Calculated properties

La6Cu2SiGeSe14 (P3) by HSE06 → calculated lowest direct band-gap energy E_dir 2.504 eV
Cd2Mg2S3Se (Pmm2), under 1 GPa pressure by PBEsol → static ε_r 8
Ga4InSb5 (Imm2) by PET-OMAD-S (machine-learned potential) → volume 30 A^3/atom
zinc-blende InP by r2SCAN+D3(BJ)-ATM → calculated energy gap 1.1 eV [expt.: band gap 1.41 eV (zincblende, 0 K)]
KAgCdSeS (P-1) by PBEsol → E_f -0.6 eV atom⁻¹
GaAl2P2Sb (Imm2) by PBEsol → volume 23 A^3/atom
W5Cr (P4/mmm), in the unit cell of V5Cr by r2SCAN → calculated energy gap 0.0 eV
TiPt2 (Immm) by HSE06 → volume 15 A^3/atom
zircon (ZrSiO4) by PBEsol → Voigt–Reuss–Hill shear modulus 101.6 GPa, E_VRH 264.2 GPa, elastic modulus C11 404.4 GPa, elastic modulus C12 67.59 GPa, elastic modulus C13 150.2 GPa, elastic modulus C33 467.0 GPa [expt.: shear modulus 98.5 GPa (zircon, 293 K, resonant ultrasound spectroscopy), Young's modulus 206 GPa (zircon), C11 424.3 GPa (zircon, single crystal, 298 K, nonmetamict), C12 68.1 GPa (single crystal, 295 K, adiabatic), C13 149 GPa (zircon), C33 490 GPa (zircon)]
NbPt2 (Immm) by LDA → volume 15 A^3/atom [expt.: volume 15.60 Å³/atom (diffraction)]
ZrTi2VGe2 (P4mm) by r2SCAN → density of states within about 0.2 eV of the Fermi energy 0.869 states/eV per atom, intraband plasma frequency ω_p (isotropic average) 3.532 eV, ω_p (basal plane) 3.972 eV, free-carrier plasma energy in the c direction 2.423 eV, (ρλ)_avg over directions 12.05 10⁻¹⁶ Ω m², resistivity–mean free path product in the basal plane 10.02 10⁻¹⁶ Ω m²
In3AlP3As (Amm2), biaxial ε_∥ = +2.4%, (010) plane by r2SCAN (remark: doubtful) → one-third of the trace of the high-frequency dielectric tensor 9.715, long-wavelength index of refraction (isotropic average) 3.117